BaMg2Sb2 in C2/m was studied in PET-OMAD-S (machine-learned potential), where its shear modulus (VRH average) equals 23.75 GPa, its polycrystalline Young's modulus (Hill) equals 58.72 GPa, its Poisson's ratio (Hill) equals 0.236, its longitudinal wave speed c_L in a polycrystal equals 3.903 km/s, its transverse sound velocity v_t of the polycrystalline aggregate equals 2.294 km/s and its Debye temperature from elastic wave velocities equals 239.4 K.

AlSb was studied in DFT (PBEsol), where its ⟨ε_∞⟩ equals 11.91, its long-wavelength refractive index n_∞ averaged over polarisation directions equals 3.451 and its linear birefringence (e-ray index minus o-ray index) equals 0.000. In experiments on AlSb (F-43m), the electronic permittivity is 9.88 (zincblende, 300 K) and the refractive index is 3.2 (cubic, at 5000 nm).

TaAl3 in I4/mmm (using the HfAl3 cell parameters) was studied in DFT (r2SCAN) (remark: doubtful), where its Drude plasma frequency for light polarized along c equals 2.119 eV.

hexagonal NbB2 was studied in DFT (r2SCAN), where its V/N equals 9.2 Å³/atom.

Within PET-OMAD-S (machine-learned potential), tetragonal CrB in I41/amd is found to have a C44 of 199.8 GPa, a Poisson's ratio (Hill) of 0.206, a longitudinal wave speed c_L in a polycrystal of 9.227 km/s, a transverse sound velocity v_t of the polycrystalline aggregate of 5.613 km/s and a Debye temperature from elastic wave velocities of 918.1 K.

YAlN2 in P3m1 was studied in DFT (PBE), where its theoretical electronic band gap equals 1.81 eV.

antifluorite Mg2Si ((110)-plane biaxial strain: -0.5%) was studied in DFT (r2SCAN), where its density equals 2.027 g/cm³, its average nearest-neighbor distance equals 2.727 Å, its minimum first-shell coordination distance d_min of Mg equals 2.727 Å, its longest Mg–neighbour distance in the first coordination sphere equals 2.738 Å and its out-of-plane strain ε_⊥ for the (110) orientation equals 0.194 %. In experiments on unstrained Mg2Si (CaF2 type, Fm-3m), the density is 1.988 g/cm³.

Within WC, IrHg2 in P4/mmm (remark: doubtful) is found to have a Fermi velocity averaged over the Fermi surface of 7.179 10⁵ m/s.

Within WC, Na2Te in Fm-3m (-0.8% biaxial strain in the (001) plane) is found to have a V/N of 31.8 Å³/atom. Experiment gives unstrained Na2Te (Fm-3m) a volume of 32.60 Å³/atom (diffraction).

Al4SbAs3 in P-43m was studied in DFT (LDA), where its empirically predicted hardness H_V equals 5.716 GPa, its longitudinal wave speed c_L in a polycrystal equals 5.509 km/s, its transverse sound velocity v_t of the polycrystalline aggregate equals 3.092 km/s and its Debye temperature from elastic wave velocities equals 356.0 K.

rhombohedral Sb in R-3m was studied in DFT (PBE) (remark: doubtful), where its electronic DOS in a window of about ±0.2 eV centered on the Fermi energy equals 0.058 states/eV per atom.

WVGeSi3 in P4mm was studied in DFT (PBEsol), where its (ρλ)_ab equals 16.12 10⁻¹⁶ Ω m², its c-axis resistivity scaling figure of merit (ρ_0λ) equals 45.99 10⁻¹⁶ Ω m², its Poisson's ratio (Hill) equals 0.174, its longitudinal wave speed c_L in a polycrystal equals 7.141 km/s, its transverse sound velocity v_t of the polycrystalline aggregate equals 4.484 km/s and its Debye temperature from elastic wave velocities equals 619.8 K.